First-principles data

With PBE+D4, we obtain for the (100) surface of BiCuSeO (P4/nmm) (5.8 Å film) a calculated bandgap energy of 0.00 eV. Measurements on bulk BiCuSeO (ZrCuSiAs type, P4/nmm) find a band gap of 0.8 eV.

With optB88-vdW, we obtain for 2H-TaS2 (P63/mmc) a calculated bandgap energy of 0.00 eV.

With PBE, we obtain for the (100) facet of tetragonal Al$_3$In (I4/mmm, #139) (thickness t = 6.3 Å) a calculated bandgap energy of 0.00 eV.

Calculations on the (11$\bar{2}$0) facet of NiAs-type palladium monotelluride (thickness t = 10.5 Å) with PBE yield a calculated bandgap energy of 0.00 eV. As measured, bulk PdTe (P63/mmc) has a band gap of 0 eV (a metal, no gap).

Calculations on the (010) facet of orthorhombic LaSeBr (Pnma, #62) (thickness t = 9.0 Å) with HSE06@PBE yield a calculated bandgap energy of 3.38 eV.

Calculations on a sheet of trigonal In$_2$SeS (P3m1, #156) (3 monolayers) with PBE+D3(BJ) yield a calculated bandgap energy of 0.94 eV.

With LDA, we obtain for trigonal Al$_6$AsP$_2$Sb$_3$ (P31m, #157) a calculated bandgap energy of 0.18 eV.

With HSE06@PBE, we obtain for the (001) facet of monoclinic yttrium orthoniobate (YNbO$_4$) (P2/c, #13) (thickness t = 10.5 Å) a calculated bandgap energy of 5.53 eV. Experimentally, bulk YNbO4 (C2/c) has an optical gap of 4.3 eV (luminescence excitation spectrum).